Computed values

At the GGA-PBEsol level, GaBP2 (space group P3m1) shows a bulk modulus B of 112 GPa. At the GGA-PBEsol level, matlockite-type SrFI shows a bulk modulus B of 20 GPa. According to PET-OMAD-S (machine-learned potential), Cd4Te3S (space group P-43m, no. 215) has a bulk modulus B of 43 GPa. In experiments on TiB2 (P6/mmm), the bulk modulus is 250 GPa (single crystal, 300 K, rectangular parallelepiped resonance). According to GGA-PBEsol, hexagonal TiB2 has a bulk modulus B of 266 GPa. At the GGA-PBEsol level, Al4PSb3 (space group R3m, no. 160) shows a bulk modulus B of 59 GPa. According to GGA-PBEsol, CaCN2 (space group R-3m, no. 166) (+1.5% biaxial strain in the (0001) plane) has a bulk modulus B of 69 GPa. At the PET-OMAD-S (machine-learned potential) level, NaZnAs (space group P4/nmm, no. 129) shows a bulk modulus B of 40 GPa. According to PET-OMAD-S (machine-learned potential), Sr4H4BrCl3 (space group I4mm) has a bulk modulus B of 40 GPa. As measured, RbCl (Fm-3m) has a bulk modulus of 15.58 GPa (298 K, isothermal). At the GGA-PBEsol level, rock-salt RbCl (space group Fm-3m) shows a bulk modulus B of 17 GPa. According to PET-OMAD-S (machine-learned potential), Ca3CdO4 (space group Pm-3m, no. 221) has a bulk modulus B of 115 GPa. Measurements on VN (B1, Fm-3m) find a bulk modulus of 268 GPa (film on MgO substrate, may not reflect bulk value). According to GGA-PBEsol, WC-type VN (space group P-6m2) has a bulk modulus B of 363 GPa. At the GGA-PBEsol level, Nb3Sb (space group Pm-3n) shows a bulk modulus B of 188 GPa. According to PET-OMAD-S (machine-learned potential), ZrHfC2 (space group P4/mmm) has a bulk modulus B of 224 GPa. Experiment gives CdS (P63mc) a bulk modulus of 60.7 GPa. According to GGA-PBEsol, zinc-blende CdS has a bulk modulus B of 61 GPa. Measurements on unstrained ZnO (4-coordinated) find a bulk modulus of 142.6 GPa. According to GGA-PBEsol, ZnO (space group F-43m, no. 216) (+1.2% uniaxial strain along [110]) has a bulk modulus B of 145 GPa. According to GGA-PBEsol, CuAu-ordered GaAlN2 (-0.5% biaxial strain in the (001) plane) has a bulk modulus B of 200 GPa. According to GGA-PBEsol, PdAl (space group P2_13, no. 198) has a bulk modulus B of 167 GPa. At the MACE-MPA-0 (machine-learned potential) level, WGeSi (space group I4mm, no. 107) shows a bulk modulus B of 214 GPa. At the PET-OMAD-S (machine-learned potential) level, Ti2VC3 (space group I4/mmm) shows a bulk modulus B of 252 GPa. At the GGA-PBEsol level, KNaTe (space group P4/nmm, no. 129) shows a bulk modulus B of 18 GPa. According to GGA-PBEsol, CaNi2P2 (space group I4/mmm, no. 139) has a bulk modulus B of 131 GPa. As measured, Sn (I4/mmm) has a bulk modulus of 56.65 GPa (body-centered tetragonal, high-pressure phase, extrapolated to zero pressure, diamond anvil XRD). According to GGA-PBEsol, bct Sn (space group I4/mmm, no. 139) has a bulk modulus B of 54 GPa. At the r²SCAN level, Ta2Mo3 (space group R-3m, no. 166) shows a bulk modulus B of 247 GPa. According to PET-MAD-S 1.6 (machine-learned potential), Sc4Cu3Au (space group Im-3m, no. 229) has a bulk modulus B of 86 GPa.